compound & space group & system & functional & remark & result & observed \\
\hline
cadmium manganese sulfide CdMnS$_2$ & R3m & neutral missing cadmium atom (V$_{\mathrm{Cd}}$), 28-atom cell, from the pure elements & DFT (PBEsol) & - & E$_{form}$ 2.0 eV & - \\
hafnium titanium silicide HfTiSi$_4$ & Amm2 & (010) surface, 7.2 Å film & RPBE & - & work function Φ 4.4 eV & - \\
strontium gold arsenide SrAu$_2$As$_2$ & P4/nmm & - & PET-OMAD-S (machine-learned potential) & - & V/N 22 A^3/atom & - \\
gallium aluminum antimonide Ga$_2$AlSb$_3$ & Imm2 & (100) surface, 6.6 Å film & DFT (PBE) & - & average distance from each atom to its closest neighbor 2.688 Å; z$_{max}$ − z$_{min}$ of the slab's atomic positions 4.927 Å; smallest interatomic separation 2.674 Å & - \\
MoWS$_2$Se$_2$ & Cm & nanosheet, 1 layer & PBE+D3(BJ) & - & electron affinity 3.7 eV & - \\
AlAgRbKF$_6$ & F-43m & - & HSE06@PBE & - & computed VBM–CBM gap 5.2 eV & - \\
scandium bismuth iron oxide ScBi$_2$FeO$_6$ & R3 & - & HSE06 hybrid DFT & not the ground state & maximum spin magnetic moment on a single atom 4.195 μB & - \\
AlGa5As6 & Cm & - & r2SCAN meta-GGA & doubtful: it includes the strain energy of another functional's geometry & formation energy per atom -0.5 eV atom⁻¹ & - \\
NaNbO3 & R3c & (11-20) surface, 11.0 Å film & DFT (PBE) & doubtful: it includes the strain energy of another functional's geometry & specific surface energy 0.8 J/m^2 & - \\
Al$_2$BP$_3$ & I-4m2 & (100) surface, 7.2 Å film & DFT (PBEsol) & - & average distance from each atom to its closest neighbor 2.157 Å; z$_{max}$ − z$_{min}$ of the slab's atomic positions 5.846 Å; smallest interatomic separation 1.926 Å & - \\
rutile-type zirconium(IV) oxide & - & - & DFT (PBE) & - & computed VBM–CBM gap 3.6 eV & ZrO2 (P21/c): band gap = 5.5 eV \\
pyrite-type palladium diantimonide & - & (001) surface, 12.9 Å film & DFT (PBE) & - & computed VBM–CBM gap 0.0 eV & bulk PdSb2 (Pa-3): band gap = 0 eV (a metal, no gap) \\